Simulation summary

When ZnTiPt₂ [Fm3̄m] is calculated with r2SCAN, the volume is 15 Å³ per atom.
We ran PET-OMat-S (machine-learned potential) on NbGe3 [Pm-3n] and found that its G_Hill is 38.66 GPa, its Young's modulus (Voigt–Reuss–Hill average) is 104.1 GPa, its second-order elastic constant C11 is 216.2 GPa, its second-order elastic constant C12 is 61.76 GPa, its second-order elastic constant C44 is 23.38 GPa and its VRH Poisson's ratio is 0.347.
When AuInS₂ [P3m1] is calculated with PBE (remark: doubtful), the ⟨v_F⟩ is 3.977 10⁵ m/s.
When ordered Mg₂Zr₀.₅Hf₀.₅O₄ [C2/m] is calculated with PBEsol, the density is 5.016 g/cm^3, the average nearest-neighbor distance ⟨d_NN⟩ is 2.031 Å, the a-axis length is 10.68 Å, the unit-cell parameter b is 6.037 Å, the c is 6.276 Å and the β (conventional cell) is 125.9 degrees.
When TiB [Pnma] (+1.6% biaxial strain in the (001) plane) is calculated with PBEsol, the density of electronic states g(E) within roughly 0.2 eV on either side of the Fermi level is 0.507 states/eV per atom, the strain energy is 7.750 meV/atom and the mean in-plane stress (negative in compression) is 8.296 GPa.
When BaSn₂P₂ [I4/mmm] is calculated with PBEsol, the formation energy is -0.3 eV/atom.
When Li₂NiMn₃O₈ [R3̄m] (-0.5% isotropic strain within the (0001) plane) is calculated with r2SCAN (remark: not the ground state), the theoretical bandgap energy is 0.7 eV.
When W₃VS₇Se [P3m1] ((0001) biaxial strain, ε_∥ = +2%, ε_⊥ = 0) is calculated with PBE+D3(BJ), the density of electronic states g(E) within roughly 0.4 eV on either side of the Fermi level is 0.171 states/eV per atom, the spin polarization ratio near the Fermi energy is -26.85 %, the maximum local spin moment is 0.715 μB, the strain energy is 11.46 meV/atom and the mean in-plane stress (negative in compression) is 5.215 GPa.
When ordered In₀.₂₅Ga₀.₂₅Al₀.₅N [P3m1] is calculated with r2SCAN, the theoretical min. direct gap is 1.509 eV.
When ordered Zr₀.₇₅Hf₀.₂₅O₂ [C2/c] is calculated with PBEsol (remark: doubtful), the directional harmonic mean hole mass ⟨1/m_h*⟩⁻¹ is 1.676 mₑ.
We ran MACE-MPA-0 (machine-learned potential) on LaZn [Pm3̄m] (remark: without LO-TO splitting) and found that its top zone-centre optical mode is 108 1/cm.
When La2Cu2I [P-6m2] is calculated with PBE, the density of electronic states g(E) within roughly 0.2 eV on either side of the Fermi level is 0.747 states/eV per atom.
We ran RPBE on NaSnP [P6₃mc] and found that its second-order elastic constant C33 is 32.88 GPa, its second-order elastic constant C44 is 7.51 GPa, its VRH Poisson's ratio is 0.245, its longitudinal sound velocity v_l (polycrystalline) is 3.569 km s⁻¹, its polycrystalline shear wave velocity is 2.074 km s⁻¹ and its Debye temperature (elastic) is 226.8 K.
We ran HSE06@PBE on AgNbO2S [Ima2] and found that its theoretical min. direct gap is 2.376 eV.
When lanthanum scandate (LaScO₃) [P3m1] is calculated with GW (G0W0 from PBE), the theoretical bandgap energy is 5.4 eV. Experiment gives LaScO3 (Pnma) a band gap of 6.0 eV (onset of optical conductivity).
When a sheet of iron(II) bromide (FeBr₂) (constrained to the FeCl₂ lattice) is calculated with PBE, the density of electronic states g(E) within roughly 0.2 eV on either side of the Fermi level is 0.764 states/eV per atom, the spin polarization ratio near the Fermi energy is -100 % and the maximum local spin moment is 3.372 μB.